With PET-MAD-S 1.6 (machine-learned potential), we obtain for cubic perovskite MoBaO3 (space group No. 221) (+3.6% (001) biaxial strain) a V/N of 13.8 Å3/atom.

With r2SCAN, we obtain for zirconium titanium boride (ZrTiB4) (space group No. 191) a (ρλ)_c of 29.78 10⁻¹⁶ Ω m².

With r2SCAN+D4, we obtain for AgSrPO4 (space group No. 63) a V/N of 13.9 Å3/atom.

Calculations on cubic SrF2 with LDA yield a V/N of 15.0 Å3/atom. As measured, it has a volume of 15.54 Å³/atom (diffraction).

With PBEsol, we obtain for spinel MgSc2Se4 (space group No. 227) (remark: without LO-TO splitting) a highest-frequency Γ mode without LO–TO splitting of 296 cm⁻¹.

Calculations on the V-Mn-Al compound V2Mn3Al (space group No. 65) (uniaxial strain ε = +0.8% along [100]) with PBEsol (remark: doubtful) yield a V/N of 11.7 Å3/atom.

Calculations on wurtzite CdS (uniaxial strain ε = -1% along [0001]) with PBEsol (remark: doubtful) yield an εs of 9.6. As measured, unstrained CdS (wurtzite, P63mc) has a static permittivity of 9.12 (one of two listed values).

With HSE06, we obtain for CuAl2-type NiTa2 (space group No. 140) (-3% (001) biaxial strain) (remark: without LO-TO splitting) a highest-frequency Γ mode without LO–TO splitting of 339 cm⁻¹.

With r2SCAN, we obtain for the Sc-Ir-Ga compound Sc3IrGa5 (space group No. 189) a calculated band gap Eg of 0.00 eV.

With HSE06, we obtain for the Sr-Ag-Cd compound Sr2AgCd (space group No. 38) (remark: without LO-TO splitting) a highest-frequency Γ mode without LO–TO splitting of 114 cm⁻¹.

With PBEsol, we obtain for IrLaSiC (space group No. 129) an intrinsic resistivity at 300 K of 28.4 μΩ·cm.

Calculations on calcium iridium gallium silicide (Ca2Ir2GaSi) (space group No. 99) with revTPSS yield a calculated band gap Eg of 0.00 eV.

Calculations on CuBa2O2Cl (space group No. 166) with PET-MAD-S 1.6 (machine-learned potential) yield a V/N of 25.1 Å3/atom. In the lab, it shows a volume of 24.99 Å³/atom (diffraction).

Calculations on the Zr-Ti-Ir compound ZrTiIr (space group No. 74) with r2SCAN yield a DOS within ~0.2 eV of EF of 0.712 states/eV per atom, an intraband plasma frequency ωp (isotropic average) of 3.483 eV and a mean ρ0 × λ over crystal directions of 14.48 10⁻¹⁶ Ω m².

With HISS+SOC, we obtain for YN2 (space group C2/c) (remark: doubtful: it relaxed to a cell whose proportions differ from the given one's by over 8%) a V/N of 12.8 Å3/atom.

With PET-OMat-S (machine-learned potential), we obtain for Mo2Sn3Pb (space group Fmm2) a lowest optical phonon frequency at Γ (imaginary shown as negative) of 91.69 cm⁻¹.

Calculations on sodium lithium indium telluride (NaLiIn2Te4) (space group No. 82) with r2SCAN+D3(BJ) yield an εs of 8.6.

Calculations on PbZn3Se4 (space group P-43m) (on the lattice of PbZn3S4) with HSE06 yield a calculated direct band gap of 1.986 eV.

With r2SCAN+D3(BJ), we obtain for PoTeSe4 (space group P2/m) a calculated direct band gap of 0.376 eV.

With r2SCAN, we obtain for aluminum nitride (AlN) (space group No. 136) (under an applied pressure of 12 GPa) an isotropic average of the lattice thermal conductivity tensor at 300 K of 285.7 W/mK, a lattice thermal conductivity κ⊥ (normal to c) at 300 K of 246.6 W/mK, a lattice thermal conductivity parallel to c (300 K) of 363.9 W/mK and an average lattice thermal conductivity of the isotopically pure crystal at 300 K of 286.1 W/mK. Experimentally, AlN (2H, P63mc) at ambient pressure has a thermal conductivity of 2.85 W/(cm K), or 285 W/(m K). Experimentally, AlN (P63mc) at ambient pressure has a thermal conductivity of 285 W/(m K) (295 K). Experimentally, AlN (hexagonal, P63mc) at ambient pressure has a thermal conductivity of 285 W/(m K).

With PET-MAD-S 1.6 (machine-learned potential), we obtain for the Au-Cu-Ag compound Au3CuAg2 (space group No. 12) a V/N of 16.6 Å3/atom.

Calculations on fluorite-type In2Pt with BLYP yield a V/N of 24.2 Å3/atom. Experiment gives it a volume of 21.48 Å³/atom (diffraction).

Calculations on Sc2In2S (space group R-3m) (-1.5% uniaxial strain along [11-20], other dimensions held) with r2SCAN (remark: without LO-TO splitting) yield a highest-frequency Γ mode without LO–TO splitting of 367 cm⁻¹.

Calculations on tin lead silicide (Sn3PbSi) (space group No. 160) with PBEsol yield a lowest optical phonon frequency at Γ (imaginary shown as negative) of 19.82 cm⁻¹.